How well do first-principles methods describe Li2MgGeO4 (Pmn21)?

Band gap: calculated: HISS 6.86 eV; r2SCANh 5.69 eV; r2SCAN meta-GGA 4.72 eV; TASK 6.15 eV; DFT (PBE) 3.82 eV; HSE06 hybrid DFT 5.85 eV | experiment: 5.47 eV (orthorhombic Pmn2_1, powder, 300 K, diffuse reflectance spectroscopy)